When the (10-10) surface of Zr2InC MAX phase [P63/mmc] (8.7 Å film) is calculated with r²SCAN (remark: doubtful: it includes the strain energy of another functional's geometry), the surface formation energy is 2.27 J m⁻².

We ran PBE+D3(BJ) on the (11-20) surface of Cd3SSeTe [P3m1] (8.8 Å film) (remark: doubtful: it includes the strain energy of another functional's geometry) and found that its surface formation energy is 0.45 J m⁻².

Experiment gives MgZnO2 (alloy, P63mc) a band gap of 4.5 eV (film). When the (100) orthorhombic MgZnO<sub>2</sub> surface [Pmn2<sub>1</sub>] (8.3 Å film) is calculated with PBE0@PBE, the computed electronic band gap is 4.60 eV.

When the (001) surface of TbN [Fm-3m] (4.9 Å film) is calculated with PBE, the near-Fermi-level density of states (DOS, window half-width ≈ 0.2 eV) is 2.722 states/eV per atom, the DOS spin polarization near E<sub>F</sub> is -97.13 % and the largest atomic spin magnetic moment is 5.816 μ_B.

When the (11-20) surface of GaAlN2 [R3m] (9.4 Å film) is calculated with r²SCAN, the IP is 5.83 eV.

When the (11-20) trigonal Al<sub>2</sub>AsSb surface [P3m1] (10.4 Å film) is calculated with PBE+D3 (remark: doubtful: it includes the strain energy of another functional's geometry), the surface formation energy is 0.64 J m⁻².

We ran LDA on a neutral vacant Al site (Va<sub>Al</sub>) (site 3 of 3) in monoclinic ScGa<sub>4</sub>Al<sub>3</sub>N<sub>8</sub> [Pm] (32-atom cell) (remark: doubtful) and found that its computed width of the largest electronic gap close to E<sub>F</sub> is 1.231 eV.

We ran r²SCAN on a sheet of HfTiS4 [C2/c] (1 layer) and found that its IP is 6.41 eV.

When a neutral Ti-on-Nb antisite defect (Ti<sub>Nb</sub>) in rhombohedral TiNbC<sub>2</sub> [R-3m] (28-atom cell, from the pure elements) is calculated with r²SCAN+rVV10 (remark: doubtful: it includes the strain energy of another functional's geometry), the E<sub>form</sub> is -0.71 eV.

We ran HSE06@PBE on a sheet of ZrSe2 and found that its IP is 5.94 eV.

We ran SevenNet-0 (machine-learned potential) on rhombohedral Ni<sub>3</sub>Au<sub>2</sub> [R-3m] and found that its lowest optical phonon frequency at Γ (imaginary shown as negative) is 27.79 cm⁻¹.

Experiment gives AlAs (F-43m) an electron affinity of 3.5 eV (300 K). When the (110) zinc blende aluminum arsenide surface (18.1 Å film) is calculated with PBEsol, the electron affinity (EA) is 4.42 eV.